Calculated properties

TiNb3Ru4 (P4/mmm), -3.6% biaxial strain in the (001) plane, other dimensions held by r²SCAN => density of states within about 0.2 eV of the Fermi level 0.996 states/eV per atom
SnCuPF (P4/mmm), shear strain of +1.5% between the [001] and [100] directions by GGA-PBEsol => density of states within about 0.2 eV of the Fermi level 0.140 states/eV per atom, energy relative to the unstrained cell 0.231 meV/atom, shear stress 0.302 GPa
TiCo2Be (Fm-3m) by r²SCAN (remark: doubtful) => density of states within about 0.2 eV of the Fermi level 0.106 states/eV per atom
hcp Ni by SCAN => density of states within about 0.2 eV of the Fermi level 1.081 states/eV per atom, spin polarisation near the Fermi level -74.18 %, largest spin moment on one atom 0.819 μB, energy relative to the fcc structure 51.99 meV/atom; vs experiment: Ni (Fm-3m): ordered moment 0.62 μB (for Ni, neutron scattering)
Heusler MnNi2Ge, uniaxial [001] strain of -3% by GGA-PBEsol => density of states within about 0.2 eV of the Fermi level 0.671 states/eV per atom, mean Fermi velocity 3.935 10⁵ m/s, spin polarisation near the Fermi level -25.87 %, largest spin moment on one atom 3.235 μB, energy relative to the unstrained cell 0.242 meV/atom, uniaxial stress, positive in tension -0.357 GPa
AgCuAl4 (Cmmm) by revPBE => density of states within about 0.2 eV of the Fermi level 0.302 states/eV per atom
MnB2 (P6/mmm) by AM05 (remark: not the ground state) => density of states within about 0.2 eV of the Fermi level 0.349 states/eV per atom, mean Fermi velocity 4.499 10⁵ m/s, spin polarisation near the Fermi level -4.43 %, largest spin moment on one atom 1.731 μB; vs experiment: ordered moment 2.6 μB (for Mn, 77 K)
WMo (R-3m), at 12 GPa by WC => density of states within about 0.2 eV of the Fermi level 0.747 states/eV per atom, mean Fermi velocity 7.060 10⁵ m/s
InB2Sb3 (Fmm2) by LDA => density of states within about 0.2 eV of the Fermi level 0.175 states/eV per atom
Ga2Cu (P-3m1), constrained to the Al2Cu lattice by MS2 => density of states within about 0.2 eV of the Fermi level 0.271 states/eV per atom, mean Fermi velocity 10.54 10⁵ m/s
IrNiSi2 (Pmn21) by MS2 => density of states within about 0.2 eV of the Fermi level 0.160 states/eV per atom
VS2, sheet by LDA => density of states within about 0.2 eV of the Fermi level 0.764 states/eV per atom
rocksalt TiC, P = 6 GPa by GGA-PBE => density of states within about 0.2 eV of the Fermi level 0.147 states/eV per atom
Si7C (P-43m), shear strain of +1.8% between the [110] and [001] directions by GGA-PBEsol => density of states within about 0.2 eV of the Fermi level 0.064 states/eV per atom, energy relative to the unstrained cell 1.494 meV/atom, shear stress 1.534 GPa
Ca3Hf3Al2C2 (P-4m2) by RPBE => density of states within about 0.2 eV of the Fermi level 0.337 states/eV per atom
Mo4Te3 (R-3m), -0.8% isotropic strain within the (0001) plane by GGA-PBE => density of states within about 0.2 eV of the Fermi level 0.778 states/eV per atom, energy relative to the unstrained cell 2.048 meV/atom, mean in-plane stress, positive in tension -1.633 GPa
PdNi3Ge4 (Pm), -2% uniaxial strain along [100] by LDA => density of states within about 0.2 eV of the Fermi level 0.328 states/eV per atom
δ-Pd2Al3 (P-3m1), -1.5% isotropic strain within the (11-20) plane by GGA-PBEsol => density of states within about 0.2 eV of the Fermi level 0.234 states/eV per atom, mean in-plane stress, positive in tension -4.285 GPa
ZrTi3Si3Ge (Pm), -1.2% isotropic strain within the (001) plane by LDA => density of states within about 0.2 eV of the Fermi level 0.320 states/eV per atom
SrVAs2 (I4/mmm) by GGA-PBEsol (remark: doubtful) => density of states within about 0.2 eV of the Fermi level 0.616 states/eV per atom
Ga2NP (P-6m2) by PBE+D3(BJ) (remark: doubtful) => density of states within about 0.2 eV of the Fermi level 0.058 states/eV per atom
Y2GaSn2Bi (Amm2) by r²SCAN => density of states within about 0.2 eV of the Fermi level 0.342 states/eV per atom
TiCo2Al (P4/mmm) by PBE+D2 => density of states within about 0.2 eV of the Fermi level 0.547 states/eV per atom, mean Fermi velocity 2.971 10⁵ m/s, spin polarisation near the Fermi level 35.73 %, largest spin moment on one atom 0.519 μB; vs experiment: TiCo2Al (Fm-3m): ordered moment 0.35 μB (for Co)
rock-salt SiC (Fm-3m) by r²SCAN+rVV10 => density of states within about 0.2 eV of the Fermi level 0.128 states/eV per atom